First-principles data

formula & symmetry & system & theory & remark & result & experimental value \\
\hline
Li2TiWO6 & P4/m & on the lattice of Li2SnWO6 & AM05 & doubtful & hole conductivity effective mass (directional harmonic mean) 1.821 m_e & - \\
2H-PbI2 & - & under biaxial strain of -2.4% in the (0001) plane & PBE+D3(BJ) & - & hole conductivity effective mass (directional harmonic mean) 0.638 m_e; elastic strain energy 4.170 meV atom⁻¹; mean in-plane normal stress in the tension-positive convention -0.684 GPa & - \\
InGaNAs & Cm & - & HSE06 & - & computed energy band gap 0.00 eV & - \\
PbSi5C3Ge3 & P3m1 & - & MACE-MPA-0 (machine-learned potential) & doubtful: it includes the strain energy of another functional's geometry & formation energy from the elements 0.16 eV atom⁻¹ & - \\
γ-CuTi-type AgTi & - & at 3 gigapascals & EAM (force field) & - & atomic volume 17.2 Å3/atom & AgTi (P4/mmm) at ambient pressure: volume = 17.17 Å³/atom (diffraction) \\
Sn3ZnO4 & I4mm & - & r²SCAN+rVV10 & - & atomic volume 16.6 Å3/atom & - \\
Pt2LiS3 & R-3m & - & PET-OMAD-S (machine-learned potential) & - & bulk modulus B0 43 GPa & - \\
TaWMoN3 & R3 & - & r2SCAN & - & average DOS within approximately ±0.2 eV of the Fermi level 0.468 states/eV per atom & - \\
Hf7ZrC8 & C2/m & at 10 GPa & optB86b-vdW & - & average DOS within approximately ±0.4 eV of the Fermi level 0.141 states/eV per atom & - \\
PtSSe & - & sheet & PET-OMat-S+D3(BJ) (machine-learned potential) & - & formation energy from the elements -0.27 eV atom⁻¹ & - \\
laurite (RuS2) & - & at 6 gigapascals & r2SCAN & - & a-axis lattice constant 5.575 angstrom; mass per unit volume 6.333 g/cm³; ⟨dNN⟩ 2.222 angstrom; shortest center-to-vertex distance in the Ru coordination polyhedron 2.336 angstrom; maximum distance from Ru to its first-shell neighbors 2.336 angstrom; dilatation ΔV/V -3.013 % & RuS2 (laurite, Pa-3) at ambient pressure: density = 6.248 g/cm³ (X-ray density); RuS2 (pyrite, Pa-3) at ambient pressure: a = 5.6 Å (298 K, X-ray diffraction) \\
ordered MoS0.5Se1.5 & - & 2D form, uniaxial Δa/a0 = -3%, with a the shortest lattice vector & LAK & doubtful & ionization potential 5.36 eV & - \\
SnHf2SiO8 & I-4m2 & +2.4% [110] uniaxial strain & PBE & - & a-axis lattice constant 6.805 angstrom; c lattice constant 6.403 angstrom; mass per unit volume 7.081 g/cm³; ⟨dNN⟩ 1.857 angstrom; shortest center-to-vertex distance in the Si coordination polyhedron 1.659 angstrom; maximum distance from Si to its first-shell neighbors 1.659 angstrom & - \\
Au2Na & Fd-3m & under biaxial strain of -1% in the (001) plane & PBE & - & mass per unit volume 11.15 g/cm³; ⟨dNN⟩ 2.941 angstrom; shortest center-to-vertex distance in the Na coordination polyhedron 3.266 angstrom; maximum distance from Na to its first-shell neighbors 3.430 angstrom; strain component in the direction normal to (001) 1.228 % & - \\
Sc3Al2N5 & Immm & +1% biaxial strain in the (001) plane & PET-OMat-S (machine-learned potential) & - & atomic volume 10.6 Å3/atom & - \\
GaIn2ScO6 & R3 & - & PBE & - & electron effective mass 0.27 m_e & - \\